Computed values

[DFT (r2SCAN)] Cs2NaYCl6 in P4/mmm, P4/mmm order with 67% unlike pairs: crystal density = 3.150 g/cc, mean distance to the closest neighbouring atom = 2.861 Å
[DFT-PBEsol] orthorhombic perovskite cesium calcium iodide: crystal density = 4.331 g/cc, mean distance to the closest neighbouring atom = 3.224 Å, length of lattice vector a = 10.49 Å, b-axis lattice constant = 4.640 Å, unit cell dimension c = 17.45 Å, Cs-site bond length averaged over the 8 nearest neighbours = 3.880 Å; vs measured: density 4.1 g/cm³ (single crystal), a = 8.623, b = 12.282, c = 8.555 Å (on the paper's own axes)
[DFT-PBE] WZ indium(III) phosphide: crystal density = 4.578 g/cc, mean distance to the closest neighbouring atom = 2.578 Å, length of lattice vector a = 4.206 Å, unit cell dimension c = 6.901 Å, min. NN distance for In = 2.578 Å; vs measured: InP (F-43m): density 4.787 g/cm³ (300 K); InP (P63mc): a = 4.142, c = 6.801 Å (nanostructure, X-ray diffraction)
[DFT-PBE] monoclinic AuB3Sb3 in Pm: crystal density = 6.269 g/cc, mean distance to the closest neighbouring atom = 2.004 Å, length of lattice vector a = 6.501 Å, b-axis lattice constant = 4.081 Å, unit cell dimension c = 6.716 Å, interaxial angle β in the conventional cell = 117.9 degrees
[DFT-PBEsol] HfSi2 in P6/mmm: crystal density = 8.113 g/cc, mean distance to the closest neighbouring atom = 2.514 Å, length of lattice vector a = 4.033 Å, unit cell dimension c = 3.409 Å, min. NN distance for Hf = 2.886 Å; vs measured: HfSi2 (Cmcm): density 7.981 g/cm³ (X-ray)
[DFT-PBEsol] rhombohedral ScGaAl2O6 in R32, R32 order with 25% unlike pairs: crystal density = 4.572 g/cc, mean distance to the closest neighbouring atom = 1.923 Å, length of lattice vector a = 4.984 Å, unit cell dimension c = 26.81 Å
[DFT-PBEsol] cubic LiTi2Te4 in Fd-3m: crystal density = 5.529 g/cc, mean distance to the closest neighbouring atom = 2.638 Å, length of lattice vector a = 11.38 Å, Te-site bond length averaged over the 4 nearest neighbours = 2.729 Å
[DFT-PBE] orthorhombic Ta2ZnPb in Pmmm: crystal density = 13.80 g/cc, mean distance to the closest neighbouring atom = 2.835 Å, length of lattice vector a = 2.969 Å, b-axis lattice constant = 4.335 Å, unit cell dimension c = 5.933 Å, Pb-site bond length averaged over the 12 nearest neighbours = 3.044 Å
[DFT-PBEsol] trigonal Cd4SSe2Te in P3m1, P3m1 order with 30% unlike pairs: crystal density = 5.535 g/cc, mean distance to the closest neighbouring atom = 2.619 Å, length of lattice vector a = 4.330 Å, unit cell dimension c = 28.34 Å
[DFT-PBEsol] AuSn3 in P4/mmm: crystal density = 9.033 g/cc, mean distance to the closest neighbouring atom = 2.787 Å, length of lattice vector a = 2.954 Å, unit cell dimension c = 11.65 Å, mean first-shell distance at the Sn site = 2.934 Å
[DFT-PBE] cubic PbBi in Pm-3m: crystal density = 10.80 g/cc, mean distance to the closest neighbouring atom = 3.463 Å, length of lattice vector a = 3.999 Å, min. NN distance for Pb = 3.463 Å
[DFT-PBE] hexagonal SiBC in P-6m2: crystal density = 2.876 g/cc, mean distance to the closest neighbouring atom = 1.950 Å, length of lattice vector a = 2.715 Å, unit cell dimension c = 4.604 Å, Si-site bond length averaged over the 18 nearest neighbours = 2.762 Å